Simulation summary

We ran PBEsol on In2Al5P4Sb3 (Cm) and found that its shear modulus (Hill average) is 33.47 GPa, its Young's modulus (Hill average) is 85.67 GPa, its Poisson's ratio (Hill average) is 0.280 and its Vickers hardness (empirical estimate) is 5.054 GPa.

We ran r2SCAN on α-quartz silica and found that its shear modulus (Hill average) is 44.36 GPa, its Young's modulus (Hill average) is 96.00 GPa, its elastic constant C11 is 86.16 GPa, its elastic constant C12 is 7.88 GPa, its elastic constant C13 is 12.95 GPa and its elastic constant C33 is 107.4 GPa. When it is measured, the shear modulus is 44.3 GPa (295 K, Voigt-Reuss-Hill average of measured elastic constants), the Young's modulus is 76 GPa (quartz, single crystal, whisker, tensile along whisker axis), the C11 is 86.83 GPa (α-quartz), the C12 is 7.1 GPa (α-quartz, single crystal, 298 K, constant electric field, average of literature values), the C13 is 11.91 GPa (alpha quartz, single crystal) and the C33 is 107.2 GPa (quartz, single crystal, 293 K).

When Zn8SeTe7 (Pmm2) is calculated with r2SCAN, the shear modulus (Hill average) is 25.67 GPa, the Young's modulus (Hill average) is 65.98 GPa, the Poisson's ratio (Hill average) is 0.285, the longitudinal speed of sound in a polycrystal is 3.914 km/s, the transverse speed of sound in a polycrystal is 2.145 km/s and the elastic Debye temperature is 235.0 K.

We ran PET-OMAD-S (machine-learned potential) on Hg3S2Te (Cc) and found that its shear modulus (Hill average) is 13.58 GPa, its Young's modulus (Hill average) is 37.35 GPa, its Poisson's ratio (Hill average) is 0.375, its longitudinal speed of sound in a polycrystal is 2.946 km/s, its transverse speed of sound in a polycrystal is 1.319 km/s and its elastic Debye temperature is 145.7 K.

When MoCo8 (I4/mmm) is calculated with r2SCAN (remark: doubtful), the shear modulus (Hill average) is 94.74 GPa, the Young's modulus (Hill average) is 244.9 GPa, the elastic constant C11 is 363.1 GPa, the elastic constant C12 is 66.15 GPa, the elastic constant C13 is 162.4 GPa and the elastic constant C33 is 260.8 GPa.

We ran PET-OMat-S (machine-learned potential) on FeRuSc10 (P-1) and found that its shear modulus (Hill average) is 29.11 GPa, its Young's modulus (Hill average) is 74.95 GPa, its highest zone-centre vibration of the computed cell is 255.9 cm⁻¹, its energy of mixing from Sc5Fe and Sc5Ru in the C2/m structure is 5.019 meV/atom, its Poisson's ratio (Hill average) is 0.287 and its longitudinal speed of sound in a polycrystal is 5.045 km/s.

When AuGaZr (Pnma) is calculated with SevenNet-0 (machine-learned potential) (remark: doubtful: it relaxed to a cell whose proportions differ from the given one's by over 8%), the shear modulus (Hill average) is 20.46 GPa, the Young's modulus (Hill average) is 58.28 GPa, the Poisson's ratio (Hill average) is 0.424, the longitudinal speed of sound in a polycrystal is 3.813 km/s, the transverse speed of sound in a polycrystal is 1.385 km/s and the elastic Debye temperature is 176.8 K.

We ran PBEsol on Lu2SiGeO7 (Cm) and found that its shear modulus (Hill average) is 56.68 GPa, its Young's modulus (Hill average) is 150.1 GPa, its highest zone-centre vibration of the computed cell is 1030 cm⁻¹, its energy of mixing from Lu2Si2O7 and Lu2Ge2O7 in the C2/m structure is 5.603 meV/atom, its Poisson's ratio (Hill average) is 0.324 and its longitudinal speed of sound in a polycrystal is 5.788 km/s.